Computed values

When Ca3NSb (Pm-3m) is measured, the volume is 22.87 Å³/atom (diffraction). Within MACE-MPA-0 (machine-learned potential), Ca3NSb (Pm-3m) is found to have a volume of 23 Å³/atom.
Al2SeS (P-6m2) (on the lattice of Ga2SeS) was studied in DFT-LDA, where its computed minimum direct band gap equals 1.844 eV.
Within vdW-DF2, InNiCoZr2 (Cmmm, No. 65) (ε_biax = -0.75% in the (001) plane) is found to have a computed bandgap energy of 0.0 eV.
In3N2P (Cm, No. 8) (+3.6% shear, axes [001] and [010]) was studied in MACE-MPA-0 (machine-learned potential), where its total energy per atom referenced to zero strain equals 2.149 meV atom⁻¹ and its shear stress component equals 1.019 GPa.
Within PBEsol0, Ga2BiLaO6 (P-3m1, No. 164) (lattice fixed to that of LaBiAl2O6) is found to have a computed bandgap energy of 3.8 eV.
Within HSE06@PBE, thallium bismuth telluride (TlBiTe2) (R-3m, No. 166) is found to have a computed minimum direct band gap of 0.721 eV.
Experiment gives CdIn2Se4 (P-42m) an electron mass of 0.15 m_e (α, 300 K, thermoelectric power). Within r²SCAN, alpha-cadmium indium selenide is found to have a m_e* of 0.15 mₑ.
MoTaS2Se2 (P3m1) was studied in r²SCAN, where its electronic density of states near the Fermi level (within about 0.2 eV) equals 0.412 states/eV per atom.
Within GGA-PBEsol, Cd2BeTe3 (P3m1, No. 156) is found to have a C33 of 90.20 GPa, a C44 of 15.29 GPa, an isotropic Poisson ratio (VRH) of 0.330, a longitudinal sound velocity v_l (polycrystalline) of 3.458 km s⁻¹, an aggregate shear-wave velocity V_S of 1.740 km s⁻¹ and a θ_D from the mean sound velocity of 186.8 K.
ZnZrP (P-62m, No. 189) (uniaxial [0001] strain of +2.4%) was studied in GGA-PBEsol, where its electronic density of states near the Fermi level (within about 0.2 eV) equals 0.542 states/eV per atom, its total energy per atom referenced to zero strain equals 3.760 meV atom⁻¹ and its stress along the uniaxial loading direction (positive for tension) equals 2.831 GPa.
Al2GaP3 (P3m1, No. 156) was studied in HSE, where its computed minimum direct band gap equals 2.928 eV.
Pt2Ni2GeSi3 (Pm) was studied in GGA-PBE (remark: doubtful: it includes the strain energy of another functional's geometry), where its ΔH_f equals -0.5 eV/atom.
Within GGA-PBE, a sheet of SnPtS2Se2 (+0.8% biaxial strain in its plane) is found to have a direction-averaged hole mass m_h (harmonic mean) of 0.410 mₑ, a total energy per atom referenced to zero strain of 1.253 meV atom⁻¹ and a mean in-plane stress (σ_xx + σ_yy)/2 (negative in compression) of 0.715 N/m.
Within PBE+D3(BJ), Bi3Sb3Te4Se2 (P3m1, No. 156) is found to have a cell parameter a of 4.285 Å, a c-axis lattice parameter of 23.18 Å, a ρ of 7.481 g/cc and an average nearest-neighbour interatomic distance of 2.992 Å.
Within revTPSS, CuAu-ordered AlGaN2 (P-4m2, No. 115) is found to have a m_e* of 0.24 mₑ.
Within GGA-PBE, SnAgCoSb (Pmn2_1, No. 31) is found to have a net magnetization of 0.2 μB/atom.